ScCu2PS2 (I4/mmm) by DFT (PBE) => V/N 18.7 Å^3/atom
GdTc4Al8 (I4/mmm) by PBE+U => lattice parameter a 9.023 Å, c-axis length 5.219 Å
GeHf2N4 (I-42d) by PET-MAD-S 1.6 (machine-learned potential) => elastic modulus C44 117.2 GPa, νH 0.266, vL (polycrystal) 5.844 km/s, aggregate shear-wave velocity VS 3.300 km/s, Debye temperature ΘD from the average sound velocity 470.1 K
ordered Sn0.5Ge0.5O2 (Pmn2_1), +4.5% axial strain in the [100] direction by DFT (PBEsol) (remark: doubtful) => strain energy Es 18.99 meV atom⁻¹
delafossite CuInO2, -3% strain along [0001], no Poisson relaxation by PET-OMat-S+D3(BJ) (machine-learned potential) (remark: without LO-TO splitting) => ω_max(Γ) 702 cm-1 [measured: unstrained CuInO2 (3-layer polytype, R-3m): highest zone-centre phonon = 678 cm⁻¹ (powder, Raman)]
Ca2NBr (R-3m), biaxial ε∥ = +2.25%, (0001) plane by DFT (PBEsol) => strain perpendicular to the (0001) plane -1.175 %
33R-SiC, +1.5% axial strain in the [11-20] direction by DFT (r2SCAN) => V/N 10.4 Å^3/atom [measured: unstrained SiC (P3m1): volume = 10.34 Å³/atom (diffraction)]
GeSi2N4 (P21/m), at 15 GPa by DFT (PBEsol) => harmonic mean of the directional hole effective masses 1.091 mₑ
ordered W0.25Mo0.75Se0.25Te1.75 (P3m1), under biaxial strain of +1.5% in the (0001) plane, other dimensions fixed by PBE0@PBE => calculated min. direct gap 1.751 eV
Co2Fe2Ru2O9 (P-3c1) by DFT (r2SCAN) => magnetization M 0.00 Bohr magnetons per atom
La2ReO5 (P4/n) by DFT (PBEsol) (remark: doubtful) => harmonic mean of the directional hole effective masses 2.068 mₑ
AgCuCoSn (F-43m) by DFT (LDA) => magnetization M 0.10 Bohr magnetons per atom